Calculated properties

r2SCANh predicts that Bi4O3(BO3)2 [P21/c] (remark: of the electrons alone, at long wavelengths) has a refractive index of 2.18 and a birefringence of 0.0432.

B3LYP predicts that C40 chromium disilicide has a lattice constant a of 4.408 Å and a lattice constant c of 6.337 Å. Measurements on it find a = 4.431, c = 6.371 Å (hexagonal).

rVV10 gives PbBi2S4 [Pnma] a volume of 26.1 Å³/atom. When it is measured, the volume is 25.03 Å³/atom (diffraction).

RPBE gives NdB4 [P4/mbm] an energy of formation of -0.55 eV/atom. Experimentally, it has a formation enthalpy of -266 kJ/mol (give or take 0.016, at 298 K).

PBE+D3 predicts that tetragonal potassium acid fluoride (remark: without LO-TO splitting) has a top optical phonon of 1455 cm-1. Experiment gives KHF2 (I4/mcm) a highest zone-centre phonon of 1450 cm⁻¹ (infrared absorption between 90 and 293 K).

DFT-PBEsol gives α-silver gallate an isotropic shear modulus of 49.2 GPa, an isotropic Young's modulus of 134 GPa, an isotropic Poisson's ratio of 0.357, an elastic constant C11 of 245 GPa, an elastic constant C12 of 89.9 GPa and an elastic constant C13 of 84.2 GPa.

LC-ωPBE predicts that monoclinic Ta2K3AsSe11 [Cc, monoclinic] (on the r2SCAN+rVV10 structure) has a calculated band gap of 6.56 eV.

AM05 gives zinc-blende aluminium nitride a TO phonon at Γ of 650 cm⁻¹. Experiment gives it a zone-centre TO phonon of 655 cm⁻¹ (zincblende).

LAK predicts that monoclinic disodium trititanate [P2_1/m, monoclinic] has a lattice constant a of 8.588 Å, a lattice constant b of 3.792 Å, a lattice constant c of 9.210 Å and a cell angle β of 102.07 degrees.

rev-vdW-DF2 gives hcp yttrium a spin moment of Y of 0.00 μB.

revPBE+D3 gives lithium strontium hexafluoroaluminate (LiSAF) an isotropic shear modulus of 30.0 GPa, an isotropic Young's modulus of 76.8 GPa, an isotropic Poisson's ratio of 0.281, an elastic constant C11 of 96.8 GPa, an elastic constant C12 of 35.1 GPa and an elastic constant C13 of 42.1 GPa. Experiment gives it a Young's modulus of 109 GPa (trigonal, 300 K).

DFT (r2SCAN) gives orthorhombic ScSI [Pmmn, orthorhombic] a volume of 31.1 Å³/atom.

LAK gives rhombohedral YbNaS2 [R-3m, rhombohedral] a spin moment of Yb of 0.83 μB.

r2SCANh gives Co2TiSi [Fm-3m] a volume of 11.7 Å³/atom.

revPBE predicts that Heusler GaVMn2 has a net moment of 0.49 μB/atom. Measurements on it find a saturation moment per atom of 0.415 μB (L2_1).

DFT (r2SCAN) gives ω-tungsten diboride an energy of formation of -0.33 eV/atom.

r2SCAN+D4 predicts that 2H-tungsten(IV) selenide [P6_3/mmc, hexagonal] (remark: the highest polar mode's) has a TO phonon at Γ of 308 cm⁻¹.

r2SCAN+D3 gives GdNi [Cmcm] a spin moment of Gd of 7.15 μB and a spin moment of Ni of 0.16 μB. Experimentally, GdNi (Cmcm) has an ordered moment of 0.12 μB (for Ni, roughly, spin and orbital parts together, opposite to the Gd moments, at 25 K, by x-ray magnetic circular dichroism, on a polycrystal).

optB88-vdW gives monoclinic SnTl2S3 [C2/m, monoclinic] an energy of formation of -0.46 eV/atom.

r2SCAN+rVV10 gives α-pentatantalum trisilicide [I4/mcm, tetragonal] a volume of 15.7 Å³/atom. In the lab, Ta5Si3 (I4/mcm) shows a volume of 15.76 Å³/atom (diffraction).

SCAN predicts that monoclinic SmK3As2S8 [C2/c, monoclinic] has an energy of formation of -1.09 eV/atom.

optB88-vdW gives RbBiGeS4 [P21/c] a lattice constant a of 6.635 Å, a lattice constant b of 6.823 Å, a lattice constant c of 17.822 Å and a cell angle β of 108.35 degrees.

DFT-PBE gives monoclinic LuCd4O10B3 [Cm, monoclinic] a lattice constant a of 8.005 Å, a lattice constant b of 15.908 Å, a lattice constant c of 3.495 Å and a cell angle β of 99.99 degrees.

vdW-DF2 predicts that KBaB5O9 [P21/c] has a calculated band gap of 4.69 eV.

MACE-MPA-0 (a learned potential that was trained on PBE), at its own relaxed structure and not DFT's predicts that orthorhombic platinum monosilicide [Pnma, orthorhombic] has an energy of formation of -0.69 eV/atom. In the lab, it shows a formation enthalpy of -120 kJ/mol (298.15 K).

revTPSS predicts that trigonal strontium digermanide has a volume of 25.0 Å³/atom. As measured, it has a volume of 25.11 Å³/atom (diffraction).

optB88-vdW gives vanadium aluminium carbide MAX phase [P6_3/mmc, hexagonal] a lattice constant a of 2.908 Å and a lattice constant c of 13.088 Å. As measured, it has a = 2.91, c = 13.19 Å (MAX phase).

r2SCAN0 predicts that CaSi2B2O8 [Pnma] has an energy of formation of -3.06 eV/atom.

rev-vdW-DF2 gives TeCl4 [C2/c] a calculated band gap of 2.89 eV.

PBE+D3 predicts that cubic Ba4NaSb3O12 [Im-3m, cubic] (remark: of the electrons alone, at long wavelengths) has a refractive index of 2.09 and a birefringence of 0.000.

r2SCAN, Reuss's bound at 300 K predicts that orthorhombic Ru3Ba4O10 [Cmce, orthorhombic] has a bulk modulus of 101 GPa. When it is measured, the bulk modulus is 113.3 GPa (X-ray diffraction to 5.4 GPa).

r2SCANh predicts that ceria (CeO2) [Fm-3m] (remark: without LO-TO splitting) has a top optical phonon of 446 cm-1. In experiments on CeO2 (Fm-3m), the highest zone-centre phonon is 465 cm⁻¹ (fluorite).